Crystal	Space group	Case	Theory	Remark	Result	experiment
MnNiGa$_2$	P4/mmm, no. 123	-	MS2	-	average DOS within approximately ±0.2 eV of the Fermi level 0.362 states/eV per atom; average v$_F$ 4.935 10⁵ m/s; spin polarization P close to the Fermi level -21.86 %; largest local magnetic moment (spin contribution) 2.437 μ_B	-
CuS$_2$	R$\bar{3}$m, no. 166	-	LDA	-	computed band gap 0.0 eV	CuS2 (Pa-3): band gap 0 eV (a metal, no gap)
Sc$_4$As$_3$N	Pm$\bar{3}$m, no. 221	-	LAK	-	computed band gap 0.0 eV	-
Li$_2$KICl$_2$	I$\bar{4}$2m, no. 121	same cell size and shape as Li$_2$TlICl$_2$	r2SCAN	doubtful	reciprocal of the direction-averaged inverse hole effective mass 2.082 m_0	-
CCl3F3Si	C2/m	-	DSH	-	computed band gap 10.8 eV	-
MgGeF$_6$	P$\bar{3}$1c, no. 163	-	SevenNet-0 (machine-learned potential)	-	G$_{VRH}$ 34.97 GPa; Hill-averaged Young's modulus 80.86 GPa; elastic tensor component C$_{11}$ 68.11 GPa; elastic tensor component C$_{12}$ 11.54 GPa; elastic tensor component C$_{13}$ 23.57 GPa; elastic tensor component C$_{33}$ 115.5 GPa	-
La$_4$SnSbTe$_2$	P2/m, no. 10	-	HSE06	-	θ$_D$^el 225.6 K	-
MoMnFeZn	F-43m	-4.5% biaxial strain in the (001) plane	PBEsol	-	mean atomic volume 12 A^3/atom	-